Calculated properties

According to PBEsol, CoPd$_{2}$Ni$_{5}$Si$_{8}$ in Pm has an atomic volume of 12.5 Å^3/atom. According to PBE, the (11-20) surface of Mg4SeTe3 in P3m1 (9.0 Å film) has a computed E$_{gap}$ of 2.58 eV. At the PET-OMat-S (machine-learned potential) level, the neutral point defect Va$_{N}$ in layered hexagonal aluminium nitride (supercell of 48 atoms, under aluminum-rich conditions) shows a formation energy of 1.54 eV. At the PBE level, Al$_{2}$GaB$_{3}$N$_{3}$P$_{3}$ (10$\bar{1}$0) in P31m (t$_{film}$ = 9.6 Å) shows an IP of 5.09 eV. At the PBE level, Ga$_{4}$AlP$_{5}$ in I$\bar{4}$ (remark: doubtful) shows an electron effective mass of 0.34 m_e. According to LDA, B$_{3}$As$_{2}$Sb (1 0 0) in Imm2 (t$_{film}$ = 6.9 Å) has a specific surface energy of 1.62 J/m². According to r2SCAN, a neutral Rh vacancy in Al2Rh in P4/mmm (24-atom cell) has an average outward displacement of the defect's nearest neighbors of -0.028 Å and a largest displacement magnitude among host-lattice atoms of 0.079 Å. According to PBEsol, Fe$_{2}$GeSi (0 1 0) in Pmn2$_{1}$ (t$_{film}$ = 16.5 Å) has a magnetization M of 0.76 μ_B/atom. According to PBEsol, lithium hydrogen difluoride in R$\bar{3}$m has an atomic volume of 8.4 Å^3/atom. According to rev-vdW-DF2, the point defect Cr$_{Nb}$ in SnNbS$_{4}$ in P3m1 (1/4 substitution) has a mean density of states in a window of roughly ±0.4 eV centred on E$_{F}$ of 0.261 states/eV per atom, a spin polarisation near the Fermi level of -3.21 %, a total spin moment m$_{s}$ of the cell of 2.743 μB and a largest local spin magnetic moment μ$_{spin}$ of 2.647 μB. According to PBE+D3(BJ), a sheet of beta-TeO2 in Pbca (2 layers) has an IP of 5.87 eV. According to PET-OMat-S (machine-learned potential), Ge$_{3}$Si$_{3}$N$_{8}$ in Pm has an atomic volume of 11.6 Å^3/atom. According to HSE06@PBE, Y$_{3}$TaO$_{7}$ in Cmcm has a computed widest band gap in the vicinity of the Fermi level of 5.419 eV and a computed occupied-unoccupied gap of 5.419 eV. At the rVV10 level, the (11-20) surface of Si2GeSn in P3m1 (8.2 Å film, hydrogen-capped) shows an IP of 4.85 eV. At the WC level, LaPtNiSi$_{2}$ (1 0 0) in I4mm (t$_{film}$ = 8.3 Å) shows a mean density of states in a window of roughly ±0.2 eV centred on E$_{F}$ of 0.567 states/eV per atom. According to rev-vdW-DF2, an atomically thin sheet of alpha-germanium monoselenide (1 monolayer) has a cleaving energy of 0.48 J/m². At the r2SCAN level, Ga$_{4}$Al$_{2}$SbAs$_{5}$ in Cm (remark: doubtful: it includes the strain energy of another functional's geometry) shows a formation energy of -0.45 eV/atom. At the PBEsol level, fluorite-type cobalt disilicide (1 1 1) (t$_{film}$ = 18.6 Å) (remark: doubtful: it includes the strain energy of another functional's geometry) shows a specific surface energy of 1.70 J/m². According to GLLB-SC, a sheet of WMoS2Se2 in Cm (2 layers) has a computed E$_{gap}$ of 1.88 eV. In the lab, WMoS2Se2 (alloy, P63/mmc) shows an optical gap of 1.74 eV (nanostructure, UV-Vis absorbance). At the PBE level, the neutral point defect Va$_{Mo}$ (site 2 of 2) in MgP$_{2}$Mo$_{2}$O$_{10}$ in P1 (supercell of 30 atoms) shows an average outward displacement of the defect's nearest neighbors of 0.162 Å and a largest displacement magnitude among host-lattice atoms of 1.937 Å. At the PBE level, germanium (1 1 0) (d$_{slab}$ = 4.0 Å, hydrogen termination) shows an IP of 4.90 eV. According to PBE, the neutral point defect Va$_{C}$ in Ge$_{5}$Si$_{2}$C in P3m1 (supercell of 32 atoms) has a mean density of states in a window of roughly ±0.4 eV centred on E$_{F}$ of 0.184 states/eV per atom. According to r2SCAN, nickel (0 0 1) (t$_{film}$ = 5.3 Å) has a spin polarisation near the Fermi level of -78.92 % and a largest local spin magnetic moment μ$_{spin}$ of 0.857 μB. According to rSCAN, calcium acetylide in Cmcm has a mean density of states in a window of roughly ±0.2 eV centred on E$_{F}$ of 0.181 states/eV per atom. According to PBE, Ga substituting for Zn (site 2 of 5) in Cd2Zn5STe6 in R3m (6.67% Ga) (remark: doubtful: the moment doesn't fit the electron count, so bands are partly filled on this k-mesh) has a total spin moment m$_{s}$ of the cell of 0.847 μB and a largest local spin magnetic moment μ$_{spin}$ of 0.183 μB. At the PBEsol level, the (11-20) surface of delafossite PdCoO2 in R-3m (5.6 Å film) shows a work function φ of 4.80 eV. In the lab, PdCoO2 (R-3m) shows a work function of 7.8 eV (single crystal, (0001) face, scanning tunnelling microscopy). According to PBEsol, the point defect O$_{S}$ (site 4 of 4) in aktashite (Cu$_{6}$Hg$_{3}$As$_{4}$S$_{12}$) (1/12 substitution) has a lattice parameter a of 13.53 Å, a c of 9.335 Å, an average distance from the impurity site to the 4 nearest atoms of 2.348 Å and a volumetric strain based on volume per atom of -0.686 %. According to PBE0@PBE, Ga$_{4}$AlAs$_{5}$ (1 0 0) in I$\bar{4}$ (t$_{film}$ = 18.2 Å) has a computed E$_{gap}$ of 1.95 eV. Experiment gives Al0.2Ga0.8As (alloy, F-43m) a band gap of 1.7 eV (film, host layers of quantum well solar cell). At the PBE level, CdZnAl$_{3}$GaO$_{8}$ in P$\bar{1}$ shows a harmonic mean of the directional hole effective masses of 1.308 m_e and a mixing energy relative to CdZnGa$_{4}$O$_{8}$ and CdZnAl$_{4}$O$_{8}$ in the C2/m structure of 9.377 meV per atom. According to LDA, SnGe$_{2}$ (11$\bar{2}$0) in P$\bar{3}$m1 (d$_{slab}$ = 8.6 Å, hydrogen termination) has an IP of 4.37 eV. According to PBEsol, Mg$_{3}$Sc (1 1 1) in Pm$\bar{3}$m (t$_{film}$ = 7.8 Å) has a computed E$_{gap}$ of 0.00 eV. According to PET-OMat-S+D3(BJ) (machine-learned potential), Sc$_{2}$Sb$_{2}$S$_{3}$Te$_{3}$ in Cm has an atomic volume of 26.6 Å^3/atom.